First-principles data

Compound & Symmetry & Case & Functional & Remark & Result & measured \\
\hline
AgGeTaO5 & C2/c & Pt substituting for Ag, 1 in 4 & r2SCAN+rVV10 & doubtful: it includes the strain energy of another functional's geometry & substitution energy 2.85 eV & - \\
tetragonal MgHgTe2 (110) surface & I-42d & thickness t = 9.1 Å & DFT (LDA) & doubtful: it includes the strain energy of another functional's geometry & surface energy 0.32 J/m² & - \\
rhombohedral Sc5C (11-20) surface & R-3m & thickness t = 9.8 Å & DFT-HSE06 & - & computed band gap 0.00 eV & - \\
InGa3Al4SbAs7 & P1 & - & DFT (LDA) & doubtful: it includes the strain energy of another functional's geometry & energy of mixing from InGa3Al4As8 and InGa3Al4Sb8 in the C2 structure 14.93 meV/atom & - \\
Ni3Si4 & C2/m & (001) surface, 13.5 Å film & r2SCAN+rVV10 & - & surface energy 1.91 J/m² & - \\
ScFe2CP & Cmcm & Zr substituting for Sc, 1 in 6 & DFT-HSE06 & doubtful: it includes the strain energy of another functional's geometry & substitution energy -0.13 eV & - \\
trigonal ZrTi2N3 & P-3m1 & bismuth replacing zirconium (BiZr), substitution level 1/8 & PET-OMat-S (machine-learned potential) & - & substitution energy 7.47 eV & - \\
Li8PtO6 & R-3 & N substituting for O, 16.7% N & DFT-r2SCAN & - & net spin moment of the cell 1 μB; largest spin moment on one atom 0.611 μB & - \\
monoclinic CsTiTe2 & C2/c & neutral native cesium interstitial (Cs_{i}), 32 atoms/cell & DFT-HSE06 & doubtful & computed widest gap near the Fermi level 1.056 eV; computed gap between filled and empty levels 1.056 eV & - \\
hexagonal MnRhP & P-62m & - & PBEsol+DMFT & - & largest lasting moment of a d shell in the paramagnet 3.287 μB; largest instantaneous moment of a d shell 3.490 μB & - \\
tetragonal La2Ir3PdAl4 & P-4m2 & - & r2SCAN+SOC & - & density of states within about 0.4 eV of the Fermi level 0.598 states/eV per atom & - \\
monoclinic Pb4SSe3 (010) surface & C2/m & thickness t = 4.3 Å & DFT-r2SCAN & - & ionization potential 4.95 eV & - \\
tetragonal HfTi2Ga2 (100) surface & P4/mbm & thickness t = 14.4 Å & rev-vdW-DF2 & doubtful: it includes the strain energy of another functional's geometry & surface energy 2.24 J/m² & - \\
MnGeO3 & C2/c & - & DFT-PBEsol & not the ground state & volume 11.8 Å³ per atom & MnGeO3 (Pbca): volume 12.07 Å³/atom (diffraction) \\
rhombohedral Y6ScAlN8 & R-3m & - & DFT-r2SCAN & - & lattice constant a 3.370 Å; lattice constant c 65.59 Å & - \\
MnFe2F8 & I-42m & (110) surface, 10.0 Å film & DFT-r2SCAN & not the ground state & surface energy 0.61 J/m² & - \\
In7GaSe8 & R3m & sheet, 2 layers & HSE06+D3 & doubtful & electron affinity 4.33 eV & - \\
orthorhombic Sc5Sb4Se (100) surface & Immm & thickness t = 8.1 Å & r2SCAN+SOC & - & density of states within about 0.2 eV of the Fermi level 0.482 states/eV per atom & - \\
tetragonal La4CoTe2 (100) surface & I4/mmm & thickness t = 7.3 Å & DFT-PBEsol & - & density of states within about 0.2 eV of the Fermi level 1.165 states/eV per atom & - \\
monoclinic Ta4NbN5 & Cm & hafnium replacing tantalum (HfTa) (site 3 of 4), substitution level 1/12 & r2SCAN+SOC & - & density of states within about 0.4 eV of the Fermi level 0.224 states/eV per atom & - \\
Zn3Ga5 & R-3m & - & DFT-PBEsol & - & bulk modulus 67 GPa & - \\
Sn4SSe7 & Cm & sheet, 2 layers & rVV10 & - & hole mass (harmonic mean over directions) 0.344 m_e & - \\
Ru4Co & - & slab cut parallel to the (0001) plane, approximately 11 Å thick, {111} in cubic notation, with iridium replacing the outermost ruthenium & HISS & doubtful & work function 5.41 eV & - \\
rhombohedral PrTlTe2 (11-20) surface & R-3m & thickness t = 4.5 Å & DFT-r2SCAN & - & net magnetic moment 0.50 μB per atom & - \\
orthorhombic Pt2GeSn (001) surface & Pmmn & thickness t = 13.7 Å & DFT-r2SCAN & - & surface energy 0.87 J/m² & - \\
MnGeSe4 & P2/m & sheet, 2 layers & rVV10 & - & density of states within about 0.2 eV of the Fermi level 0.320 states/eV per atom; spin polarisation near the Fermi level -13.60 %; largest spin moment on one atom 2.770 μB & - \\
K2Na2HgAs2 & R-3m & (0001) surface, 9.4 Å film & DFT-r2SCAN & - & electron affinity 1.02 eV & - \\
tetragonal Ni2AgCuIn8 (110) surface & P422 & thickness t = 9.3 Å & DFT-r2SCAN & doubtful & density of states within about 0.2 eV of the Fermi level 0.528 states/eV per atom & - \\
triclinic SrCaZn2As3 & P-1 & neutral calcium-on-strontium antisite (CaSr), pure-element reservoirs, 28-atom supercell & optB86b-vdW & doubtful: it includes the strain energy of another functional's geometry & formation energy 0.18 eV & - \\
orthorhombic Hg3SeTe2 (010) surface & Imm2 & thickness t = 6.8 Å & DFT-r2SCAN & - & mean distance to the nearest neighbour 2.718 Å; distance between the film's outermost nuclei 4.942 Å; shortest distance between two atoms 2.644 Å & - \\
tetragonal In4GaAs5 & I-4 & - & DFT-r2SCAN & doubtful: the gap is so narrow that the bands may be inverted & mean electron effective mass 0.01 electron masses & - \\
TiNb2V & F-43m & - & DFT-PBEsol & - & density of states within about 0.2 eV of the Fermi level 1.892 states/eV per atom; mean Fermi velocity 3.597 10⁵ m/s & - \\